Simulation summary

compound  symmetry  case  functional  remark  result  measured
dipotassium disulfide (KS)  P6_3/mmc, no. 194  -  r²SCAN  -  a 5.067 angstrom; length of lattice vector c 10.82 angstrom; density 1.964 g/cm³; average nearest-neighbor distance 2.689 angstrom; average distance between each S atom and its closest neighbour 2.145 angstrom  KS (P-62m): density = 1.95 g/cm³
BaZrAsPO8  Cm  -  r²SCAN  -  a 8.581 angstrom; lattice parameter b 5.464 angstrom; length of lattice vector c 7.953 angstrom; density 4.126 g/cm³; average nearest-neighbor distance 1.738 angstrom; conventional-cell β 93.35 deg  -
Zr4TiZn  P4/mmm  -  r²SCAN  -  a 3.136 angstrom; length of lattice vector c 12.64 angstrom; density 6.386 g/cm³; average nearest-neighbor distance 2.983 angstrom  -
ordered In0.25Ga0.75As0.25Sb0.75  Cm, no. 8  -  r²SCAN  -  a 6.274 angstrom; lattice parameter b 5.477 angstrom; length of lattice vector c 10.90 angstrom; density 6.775 g/cm³; average nearest-neighbor distance 2.771 angstrom; conventional-cell β 91.04 deg  -
ordered Cs0.5Rb0.5Te  Pmc2_1, no. 26  +2% biaxial strain in the (001) plane  HSE  -  a 5.091 angstrom; lattice parameter b 6.328 angstrom; length of lattice vector c 11.26 angstrom; density 4.338 g/cm³; average nearest-neighbor distance 3.284 angstrom; shortest Rb–neighbor distance in the first coordination shell 3.692 angstrom  -
AuCu6Si  P-6m2, no. 187  -  r²SCAN  -  a 5.205 angstrom; length of lattice vector c 4.231 angstrom; density 10.14 g/cm³; average nearest-neighbor distance 2.549 angstrom  -
B2 iron monosilicide  -  -  r²SCAN  -  a 2.728 angstrom; density 6.861 g/cm³; average nearest-neighbor distance 2.363 angstrom; shortest Fe–neighbor distance in the first coordination shell 2.363 angstrom; d_max from Fe to its first coordination shell 2.363 angstrom  FeSi (Pm-3m): a = 2.77 Å (film, X-ray diffraction); FeSi (cubic, P213): density = 6.09 g/cm³ (theoretical density)
BaCuAlSi2  I-4m2, no. 119  -  r²SCAN  -  a 4.391 angstrom; length of lattice vector c 10.29 angstrom; density 4.752 g/cm³; average nearest-neighbor distance 2.699 angstrom  -
InGaAl2N4  P-42m  +1% biaxial strain in the (001) plane  r²SCAN  -  a 4.604 angstrom; length of lattice vector c 4.505 angstrom; density 5.122 g/cm³; average nearest-neighbor distance 1.950 angstrom; shortest In–neighbor distance in the first coordination shell 2.120 angstrom; d_max from In to its first coordination shell 2.120 angstrom  -
Mg2SiO4  P-3m1  +1.5% biaxial strain in the (0001) plane  r²SCAN  -  a 6.014 angstrom; length of lattice vector c 4.748 angstrom; density 3.142 g/cm³; average nearest-neighbor distance 1.774 angstrom; shortest Si–neighbor distance in the first coordination shell 1.617 angstrom; d_max from Si to its first coordination shell 1.659 angstrom  unstrained Mg2SiO4 (forsterite, Pnma): density = 3.22 g/cm³ (theoretical density)
rock salt columbium carbide  Fm-3m, no. 225  -  r²SCAN  -  a 4.482 angstrom; density 7.741 g/cm³; average nearest-neighbor distance 2.241 angstrom; shortest C–neighbor distance in the first coordination shell 2.241 angstrom; d_max from C to its first coordination shell 2.241 angstrom  a = 4.461 Å (γ, fcc (rock-salt)), density = 7.82 g/cm³ (face-centred cubic)
Nb2TiSiC4  P3m1, no. 156  +0.8% uniaxial strain along [11-20]  r²SCAN  -  a 3.339 angstrom; length of lattice vector c 10.69 angstrom; density 4.964 g/cm³; average nearest-neighbor distance 1.996 angstrom; shortest Nb–neighbor distance in the first coordination shell 2.060 angstrom; d_max from Nb to its first coordination shell 2.090 angstrom  -
Hf2ZrS3Se3  P3m1, no. 156  at 1 GPa  HSE06+D3  -  a 3.671 angstrom; length of lattice vector c 18.00 angstrom; density 6.177 g/cm³; average nearest-neighbor distance 2.590 angstrom; shortest Hf–neighbor distance in the first coordination shell 2.542 angstrom; d_max from Hf to its first coordination shell 2.643 angstrom  -
Ge3Si11  R3m, no. 160  +1.6% uniaxial strain along [1-100]  HSE  -  a 3.923 angstrom; length of lattice vector c 66.35 angstrom; density 2.998 g/cm³; average nearest-neighbor distance 2.366 angstrom; shortest Ge–neighbor distance in the first coordination shell 2.391 angstrom; d_max from Ge to its first coordination shell 2.408 angstrom  -
Sc3As2S  P-3m1, no. 164  +2.4% biaxial strain in the (0001) plane  r²SCAN  -  a 3.907 angstrom; length of lattice vector c 9.172 angstrom; density 4.339 g/cm³; average nearest-neighbor distance 2.715 angstrom; shortest S–neighbor distance in the first coordination shell 2.724 angstrom; d_max from S to its first coordination shell 2.724 angstrom  -
A15 Ti3Pt  -  +1% biaxial strain in the (111) plane  r²SCAN  -  a 5.036 angstrom; density 8.808 g/cm³; average nearest-neighbor distance 2.586 angstrom; shortest Pt–neighbor distance in the first coordination shell 2.791 angstrom; d_max from Pt to its first coordination shell 2.840 angstrom; lattice strain Δd/d_0 of the (111) planes -1.170 %  unstrained Ti3Pt (A15, Pm-3n): a = 5.033 Å
ordered In0.2Al0.8P0.6As0.4  Imm2, no. 44  -  HSE  -  a 3.987 angstrom; lattice parameter b 19.93 angstrom; length of lattice vector c 5.642 angstrom; density 3.449 g/cm³; average nearest-neighbor distance 2.400 angstrom; shortest Al–neighbor distance in the first coordination shell 2.364 angstrom  -
BeCdSe2  C2, no. 5  -  r²SCAN  -  a 5.534 angstrom; lattice parameter b 5.532 angstrom; length of lattice vector c 5.874 angstrom; density 5.160 g/cm³; average nearest-neighbor distance 2.373 angstrom; average distance d_avg from Cd to the 4 nearest atoms 2.623 angstrom  -
NbInSn  Cmcm, no. 63  -  r²SCAN  -  a 3.989 angstrom; lattice parameter b 15.27 angstrom; length of lattice vector c 4.096 angstrom; density 8.691 g/cm³; average nearest-neighbor distance 2.880 angstrom  -
ordered In0.5Al0.5N  P3m1, no. 156  -  r²SCAN  -  a 3.309 angstrom; length of lattice vector c 5.456 angstrom; density 5.450 g/cm³; average nearest-neighbor distance 1.951 angstrom; shortest Al–neighbor distance in the first coordination shell 1.859 angstrom; d_max from Al to its first coordination shell 1.987 angstrom  -
Ba3SrTaNbO9  P3m1, no. 156  -  r²SCAN  -  a 5.961 angstrom; length of lattice vector c 7.606 angstrom; density 6.510 g/cm³; average nearest-neighbor distance 2.173 angstrom; average distance d_avg from Ba to the 9 nearest atoms 2.946 angstrom  -
wurtzite magnesium monosulfide  P6_3mc, no. 186  -  r²SCAN  -  a 4.022 angstrom; length of lattice vector c 6.446 angstrom; density 2.073 g/cm³; average nearest-neighbor distance 2.446 angstrom; average distance d_avg from S to the 4 nearest atoms 2.448 angstrom  MgS (cubic, Fm-3m): density = 2.68 g/cm³ (298 K)
CsLiMnTe2  I-4m2, no. 119  -  HSE  not the ground state  a 4.615 angstrom; length of lattice vector c 15.72 angstrom; density 4.463 g/cm³; average nearest-neighbor distance 3.040 angstrom; shortest Cs–neighbor distance in the first coordination shell 4.025 angstrom; d_max from Cs to its first coordination shell 4.025 angstrom  -
silver thioaluminate (AgAlS2)  P3m1, no. 156  -  HSE  -  a 3.519 angstrom; length of lattice vector c 6.858 angstrom; density 4.492 g/cm³; average nearest-neighbor distance 2.413 angstrom; shortest S–neighbor distance in the first coordination shell 2.378 angstrom; d_max from S to its first coordination shell 2.714 angstrom  a = 3.5, c = 6.84 Å (diffraction); AgAlS2 (chalcopyrite, I-42d): density = 3.94 g/cm³
SnPb3F4Br4  Cm, no. 8  -  rVV10  -  a 12.24 angstrom; lattice parameter b 9.013 angstrom; length of lattice vector c 6.606 angstrom; density 5.849 g/cm³; average nearest-neighbor distance 2.587 angstrom; conventional-cell β 117.7 deg  -
ordered Sn0.5Ge1.5C  P3m1, no. 156  -0.8% biaxial strain in the (0001) plane  r²SCAN  -  a 3.581 angstrom; length of lattice vector c 9.058 angstrom; density 5.955 g/cm³; average nearest-neighbor distance 2.045 angstrom; shortest Sn–neighbor distance in the first coordination shell 2.203 angstrom; d_max from Sn to its first coordination shell 2.203 angstrom  -
beta-anhydrous oxalic acid  -  at 1 GPa  r²SCAN+D3(BJ)  -  a 5.245 angstrom; lattice parameter b 5.706 angstrom; length of lattice vector c 5.236 angstrom; density 2.144 g/cm³; average nearest-neighbor distance 1.118 angstrom; shortest O–neighbor distance in the first coordination shell 1.013 angstrom  C2H2O4 (P21/c): a = 5.317, b = 5.944, c = 5.399 Å (single crystal, 156 K, single-crystal X-ray diffraction, on the paper's own axes)
Ag4Al  Immm, no. 71  -  r²SCAN  -  a 2.912 angstrom; lattice parameter b 3.949 angstrom; length of lattice vector c 14.61 angstrom; density 9.061 g/cm³; average nearest-neighbor distance 2.836 angstrom; shortest Al–neighbor distance in the first coordination shell 2.826 angstrom  -
FrCsAt2  P4/mmm, no. 123  -1.6% biaxial strain in the (001) plane  r²SCAN  -  a 6.624 angstrom; length of lattice vector c 4.805 angstrom; density 6.112 g/cm³; average nearest-neighbor distance 4.091 angstrom; shortest At–neighbor distance in the first coordination shell 4.091 angstrom; d_max from At to its first coordination shell 4.091 angstrom  -
VZn2Al  C2/m  -  r²SCAN  -  a 5.334 angstrom; lattice parameter b 5.332 angstrom; length of lattice vector c 3.860 angstrom; density 6.312 g/cm³; average nearest-neighbor distance 2.666 angstrom; average distance d_avg from Al to the 12 nearest atoms 2.688 angstrom  -
Pb2Ge3C  Cm, no. 8  at 6 GPa  r²SCAN  -  a 13.09 angstrom; lattice parameter b 3.939 angstrom; length of lattice vector c 5.682 angstrom; density 8.052 g/cm³; average nearest-neighbor distance 2.216 angstrom; shortest Ge–neighbor distance in the first coordination shell 1.936 angstrom  -
stannite Cu2HgGeS4  I-42m  -2.25% uniaxial strain along [110]  r²SCAN  -  a 5.445 angstrom; length of lattice vector c 10.65 angstrom; density 5.559 g/cm³; average nearest-neighbor distance 2.299 angstrom; shortest Cu–neighbor distance in the first coordination shell 2.292 angstrom; d_max from Cu to its first coordination shell 2.293 angstrom  unstrained Cu2HgGeS4 (low-temperature tetragonal, I-42m): density = 5.5339 g/cm³ (calculated from X-ray cell); unstrained Cu2HgGeS4 (I-42m): a = 5.49 Å